Calculated properties

In2AlN3 in I-4m2, +2.4% axial strain in the [001] direction; r²SCAN; calculated band gap: 0.83 eV
CdPb2S2Se in I4/mmm; LDA; calculated band gap: 0.00 eV
HfNiSi in F-43m; GW (G0W0@PBE); calculated band gap: 1.32 eV
delafossite silver indium oxide; TPSS; calculated band gap: 0.27 eV [measured: band gap = 1.92 eV (α, delafossite)]
4H-zinc sulphide, initial symmetry P63mc; PBE; calculated band gap: 2.04 eV [measured: band gap = 3.85 eV (4H)]
zinc-blende boron nitride, P = 6 GPa; PBE+D3; calculated band gap: 4.49 eV [measured: BN (zincblende, F-43m) at ambient pressure: band gap = 6.36 eV (298 K)]
Au5Pd in R32; r²SCAN; calculated band gap: 0.00 eV
rock-salt RbF in Fm-3m; HSE06@PBE; calculated band gap: 7.79 eV [measured: band gap = 10.4 eV]
GaBPSb in P3m1, +1.5% equibiaxial strain in (0001); PBEsol; calculated band gap: 0.59 eV
L12 LaPd3 in Pm-3m, -2.4% equibiaxial strain in (001); PBE; calculated band gap: 0.00 eV [measured: unstrained LaPd3 (Pm-3m): band gap = 0 eV (a metal, no gap)]
ScGaAl2N4 in P4mm, +2% axial strain in the [001] direction; PBE0; calculated band gap: 2.62 eV
perovskite MgCNi3, biaxially strained by +2% in the (001) plane, cell otherwise fixed; PBEsol; calculated band gap: 0.00 eV [measured: unstrained MgCNi3 (Pm-3m): band gap = 0 eV (a metal, no gap)]
rock-salt strontium selenide in Fm-3m, P = 4 GPa; PBE+SOC; calculated band gap: 1.83 eV [measured: SrSe (Fm-3m) at ambient pressure: band gap = 3.81 eV (single crystal, optical spectra)]
LiInGe in F-43m, on the lattice of LiInSn; r²SCAN; calculated band gap: 0.00 eV
periclase (magnesium oxide), biaxially strained by -3.6% in the (111) plane, cell otherwise fixed; GW (G0W0@PBE); calculated band gap: 7.94 eV [measured: unstrained MgO (Fm-3m): band gap = 7.8 eV]
rutile-type zinc fluoride; GW (G0W0@PBE); calculated band gap: 7.05 eV [measured: band gap = 7.0 eV]
BeZnS2 in P-4m2, under uniaxial strain of +1% in the [100] direction, other dimensions fixed; PBEsol; calculated band gap: 2.92 eV
Li2O in Fm-3m, +2.4% biaxial strain in the (111) plane; PBEsol; calculated band gap: 4.73 eV [measured: unstrained Li2O (Fm-3m): band gap = 8.0 eV]
CaAlSiH in P3m1, -3% biaxial strain in the (0001) plane, other dimensions held; HSE06@PBE; calculated band gap: 0.82 eV
rock-salt rubidium iodide; PBE; calculated band gap: 3.77 eV [measured: band gap = 6.1 eV (rocksalt)]
LiCd in Fd-3m, lattice parameters set to LiAl values; PBE; calculated band gap: 0.00 eV
beta-cristobalite-like carbon dioxide; r²SCAN; calculated band gap: 8.44 eV
Ag3Cu3Sn2 in P-6m2; WC; calculated band gap: 0.00 eV
PbFCl-type SrFI; rev-vdW-DF2; calculated band gap: 4.24 eV